DFT (r2SCAN) gives RuZrSr2O6 (I4/m) (+4.5% biaxial strain in (001), no Poisson relaxation) a density of states N(E) averaged over approximately E_F ± 0.2 eV of 0.253 states/eV per atom, a spin polarization ratio near the Fermi energy of -100 %, a largest atomic spin magnetic moment of 1.482 μB, a strain energy per atom of 55.59 meV/atom and a mean in-plane stress (negative in compression) of 13.69 GPa.
r2SCAN+rVV10 gives sudovikovite (PtSe2) a density of states N(E) averaged over approximately E_F ± 0.2 eV of 0.173 states/eV per atom.
GFN1-xTB (tight binding) gives MoWSSe3 (P3m1) a volume per atom of 18.7 Å^3/atom.
DFT (PBEsol) gives MoC (P63/mmc) a calculated density of 8.727 g/cc, an average nearest-neighbor distance ⟨d_NN⟩ of 2.191 Å, a cell parameter a of 2.889 Å, a lattice parameter c of 5.683 Å and a mean bond length between the C site and its 6 nearest neighbours of 2.191 Å. Measurements on MoC (hexagonal) find a density of 9.06 g/cm³.
DFT-LDA gives an isolated sheet of Ga6TeSe2S3 (uniaxially strained by +1.6% along a shortest lattice vector) (remark: doubtful) an electron affinity χ of 4.61 eV.
DFT (PBE) predicts that an isolated sheet of Re3S4Se2 has a density of states N(E) averaged over approximately E_F ± 0.2 eV of 0.408 states/eV per atom.
DFT-LDA predicts that Ta2O5 (Pmm2) ((001) in-plane biaxial strain of -1.6%) has a calculated bandgap of 2.04 eV. In experiments on unstrained Ta2O5 (phase not stated), the band gap is 4.0 eV.
DFT (PBE) gives NbSiAs (P4/nmm) a softest optical mode frequency at q = 0 (negative if unstable) of 100.5 cm⁻¹.
SevenNet-0+D3(BJ) (machine-learned potential) gives YGaAl2N4 (P-42m) (remark: without LO-TO splitting) an ω_max(Γ) of 679 cm⁻¹.
RPBE gives Zn3MgO4 (P3m1) (remark: doubtful: the differences between the cells may be largely numerical noise or rounding) an average electron effective mass of 0.24 mₑ.
DFT (PBEsol) predicts that TaScB2 (Pmn21) (-1.5% strain applied along the [010] axis) has a maximum distance from Ta to its first-shell neighbors of 2.628 Å and a ⟨ε_⊥⟩ of 0.312 %.
DFT-LDA predicts that ZrSnO4 (C2) (+1.5% biaxial strain in the (001) plane) has a calculated min. direct gap of 2.482 eV.
DFT (PBEsol) predicts that In2MgS2Se2 (C2) has a calculated min. direct gap of 1.479 eV.
DFT (PBE) predicts that AgRe4 (I4/mmm) (remark: doubtful: it includes the strain energy of another functional's geometry) has a ΔE_f of 0.38 eV per atom.
DFT (PBEsol) predicts that Ge5Si3 (P3m1) has a cell parameter a of 3.944 Å, a lattice parameter c of 12.93 Å, a calculated density of 4.265 g/cc and an average nearest-neighbor distance ⟨d_NN⟩ of 2.403 Å.
DFT (PBEsol) gives GeSi2P4 (P21/m) ((100) in-plane biaxial strain of +2.4%) a volume per atom of 22.4 Å^3/atom.
DFT (PBEsol) gives Pd3Ir (P-6m2) (pressurized to 2 GPa) a calculated bandgap of 0.00 eV.
PBE+D3(BJ) predicts that W4Se3Te5 (Pm) has a volume per atom of 23.0 Å^3/atom.
DFT (PBEsol) gives MoTi2N3 (P-3m1) a cell parameter a of 2.958 Å, a lattice parameter c of 7.500 Å, a calculated density of 6.830 g/cc and an average nearest-neighbor distance ⟨d_NN⟩ of 2.104 Å.
rev-vdW-DF2 predicts that GeBi2Te4 (R-3m) (pressurized to 3 GPa) has a cell parameter a of 4.279 Å, a lattice parameter c of 40.24 Å, a calculated density of 7.814 g/cc, an average nearest-neighbor distance ⟨d_NN⟩ of 3.007 Å, a shortest center-to-vertex distance in the Te coordination polyhedron of 2.957 Å and a maximum distance from Te to its first-shell neighbors of 3.217 Å. Measurements on GeBi2Te4 (hexagonal, R-3m) at ambient pressure find a density of 7.54 g/cm³. Measurements on GeBi2Te4 (trigonal, R-3m) at ambient pressure find a = 4.323 Å.
HSE06@PBE predicts that Sr2ZnMoO6 (I4/m) has a calculated min. direct gap of 4.320 eV.
DFT (r2SCAN) gives Ti3Zr2HfN6 (C2/m) ((001) in-plane biaxial strain of -1%) a volume per atom of 10.7 Å^3/atom.
DFT-LDA predicts that Sn2CdZnO4 (Pm) (remark: doubtful: it includes the strain energy of another functional's geometry) has a ΔE_f of -1.23 eV per atom.
GLLB-SC gives Ga2PAs (P-4m2) a calculated bandgap of 1.51 eV. Experimentally, GaP0.5As0.5 (alloy, F-43m) has a band gap of 2.05 eV.
DFT (PBEsol) predicts that ZnCo2C (Fm-3m) has a calculated bandgap of 0.00 eV.
DFT (r2SCAN) predicts that GaInO3 (R3c) ((10-10) in-plane biaxial strain of +2%) (remark: doubtful) has a reciprocal of the direction-averaged inverse hole effective mass of 1.481 mₑ.
DFT (PBE) predicts that Cu (Im-3m) has a density of states N(E) averaged over approximately E_F ± 0.2 eV of 0.317 states/eV per atom, a mean carrier speed at the Fermi energy of 10.74 10⁵ m/s and an energy relative to the face-centred cubic (fcc) structure of 30.39 meV/atom.
r2SCAN+rVV10 predicts that InGaTe2 (R3m) has a volume per atom of 33.1 Å^3/atom.
DFT-LDA gives GaIn5N6 (P-6m2) a density of states N(E) averaged over approximately E_F ± 0.4 eV of 0.159 states/eV per atom.
HSE06@PBE gives orthorhombic InS (sheared by +4.5% between the [100] and [001] axes) a calculated min. direct gap of 2.269 eV. In the lab, unstrained InS (orthorhombic, Pnnm) shows a smallest direct gap of 2.58 eV (single crystal, 10 K, optical absorption).
rev-vdW-DF2 gives GeF2 (P212121) ((100) in-plane biaxial strain of -1.5%) (remark: doubtful) an average electron effective mass of 0.90 mₑ.
PET-OMat-S (machine-learned potential) predicts that Ag3Zn (Pm-3m) has a softest optical mode frequency at q = 0 (negative if unstable) of 93.57 cm⁻¹.